Computed values

Task: estimate the rev-vdW-DF2 result for trigonal Hf₄S₅SeTe₂ in P3m1.
Answer: D_calc 6.950 g/cm^3, average nearest-neighbor distance 2.625 Å, length of lattice vector a 3.599 Å, unit-cell edge length c 25.73 Å and mean distance d_avg of the 6 nearest atoms from the Hf site 2.665 Å

Q: What does PET-OMat-S (machine-learned potential) give for monoclinic PtPdGeSi in Pm?
A: The mean atomic volume is 16.0 Å³/atom.

Q: What does Stillinger-Weber (force field) give for tetragonal ordered CdS₀.₅Se₀.₅ in P4̄m2 (+2% uniaxial strain along [100], other dimensions held) (remark: without LO-TO splitting)?
A: The top zone-centre optical mode is 363 cm⁻¹.

Task: estimate the mBJ result for cubic CsLiNiF₆ in F4̄3m (remark: doubtful).
Answer: hole effective mass (harmonic mean over directions) 3.760 m_0

Task: estimate the GW (G0W0 from PBE) result for hexagonal ordered W₀.₅Mo₀.₅Se₂ in P6̄m2 (remark: doubtful).
Answer: calculated minimum vertical band gap 1.742 eV
Experimentally, W0.5Mo0.5Se2 (alloy, P63/mmc) has a smallest direct gap of 1.6 eV (80 K, reflectance).

Q: What does HSE03 give for a sheet of MoSe2 (+0.5% uniaxial strain along a shortest lattice vector)?
A: The IP is 5.64 eV.

Task: estimate the LDA (VWN) result for I-AuBr in I41/amd.
Answer: calculated minimum vertical band gap 1.597 eV

Q: What does GGA-PBE give for orthorhombic NiZnN₂Cl₂ in Amm2?
A: The DOS within ~0.2 eV of E_F is 0.418 states/eV per atom.

Task: estimate the HSEsol result for monoclinic TaNbTiVO₈ in Cm.
Answer: calculated energy band gap 0.00 eV

Task: estimate the PET-OMat-S (machine-learned potential) result for tetragonal Sn₃SSe₂ in I4/mmm.
Answer: mean atomic volume 26.9 Å³/atom

Task: estimate the GGA-PBEsol result for corundum-type In₂O₃.
Answer: mean atomic volume 12.7 Å³/atom
In experiments on it, the volume is 12.61 Å³/atom (diffraction).

Task: estimate the GGA-PBE result for monoclinic CdP₂O₆ in C2/c (on the lattice of ZnP2O6).
Answer: calculated minimum vertical band gap 4.549 eV

Q: What does BLYP give for monoclinic WMoGe₂Si₂ in Cm (-2% biaxial strain in the (010) plane)?
A: The DOS within ~0.4 eV of E_F is 0.185 states/eV per atom.

Task: estimate the r²SCAN result for Au3Li in Pm-3m.
Answer: Poisson's ratio (Hill) 0.391, isotropic aggregate V_P 3.181 km/s, speed of sound (shear waves, polycrystal) 1.344 km/s and Θ_D (elastic) 177.4 K

Q: What does PBE+rVV10L give for rhombohedral Zr₅Al₂C₃ in R3̄m?
A: The DOS within ~0.2 eV of E_F is 0.302 states/eV per atom.

Q: What does r²SCAN give for orthorhombic ReMoO₆ in Cmmm?
A: The E_form is -1.86 eV/atom.